Ta2Co2Al [P4/mbm, #127], under biaxial strain of +3% in the (001) plane; r²SCAN; unit-cell parameter a 7.027 Å; unit-cell edge length c 2.965 Å; D_calc 11.49 g/cm^3; mean nearest-neighbor separation 2.548 Å; minimum distance from Co to its nearest neighbors 2.494 Å; longest Co–neighbour distance in the first coordination sphere 2.766 Å
Pd4Ge [P4/nbm, #125], in the Au4Ge lattice; PBEsol (remark: doubtful); DOS near EF (about ±0.2 eV) 0.552 states/eV per atom
Ca3W2N6 [I4/mmm, #139], ε_biax = +2% in the (001) plane, all other strains zero; PET-OMat-S (machine-learned potential); strain energy 12.15 meV atom⁻¹; ⟨σ∥⟩ (tension positive) 6.935 GPa
hexagonal Mn3Sn [P63/mmc]; r2SCAN+rVV10; DOS near EF (about ±0.2 eV) 0.771 states/eV per atom; spin polarisation of the electronic states near the Fermi level -51.58 %; maximum atom-resolved spin moment 3.794 μ_B [measured: ordered moment 3 μB (hexagonal, AB-stacked breathing kagome, for Mn, neutron diffraction)]